Simulation summary

* Tl2GeTe3 (#14): HSE06 theoretical band gap 0.6 eV
* Cu3Ta7O19 (C2): r2SCAN+U magnetic moment per atom 0.0 Bohr magnetons per atom
* Ge2Te3 (#194): rev-vdW-DF2 magnetic moment per atom 0.0 Bohr magnetons per atom
* Sc2(CN2)3 (#167): r2SCAN high-frequency dielectric constant ε∞ 4.32, lowest optic-mode frequency ω_opt,min 74 cm^-1, highest zone-centre vibrational frequency including the LO shift 2279 cm^-1, Pekar factor 1/ε∞ − 1/ε_0 0.142
* Ti4ZnB4 (Immm): r2SCAN magnetic moment per atom 0.0 Bohr magnetons per atom
* perovskite SrFeO3: r2SCAN magnetic moment per atom 0.8 Bohr magnetons per atom [experiment: saturation moment per atom 0.7 μB (in a saturating field, 4 K, pulsed-field magnetization along [111])]
* Rb2KCu3P2 (#166): r2SCAN+rVV10 G 10 GPa, Young's modulus 26 GPa
* Be3As2 (#206): r2SCAN theoretical density 3.95 g/cm3, decomposition energy (negative if stable) 41 meV per atom, cohesive energy (E_coh) 3.57 eV per atom
* Ge2B2O7 (#2): r2SCAN cell volume per atom 9 A^3/atom
* Lu2Ge2O7 (#43): r2SCANh enthalpy of formation -2.8 eV per atom
* ScGeSbTe4 (#11): r2SCAN+rVV10 κL along a at 300 K (BTE, r2SCAN) 3.02 W/(m·K), lattice thermal conductivity along the b axis at 300 K (BTE, r2SCAN) 3.41 W/(m·K), c-axis lattice thermal conductivity at 300 K from the Boltzmann transport equation with r2SCAN 0.73 W/(m·K), Λ50 at 300 K (phonon BTE, r2SCAN) 23.8 nm, Tr(κL)/3 of the isotopically pure material at 300 K (BTE, r2SCAN functional) 2.40 W/(m·K), r2SCAN BTE 4ph share of heat-carrying phonon scattering at T = 300 K 8.0 %
* ZnGa2ON2 (#156), start: HSE06: GW (G0W0 from HSE06) theoretical band gap 2.9 eV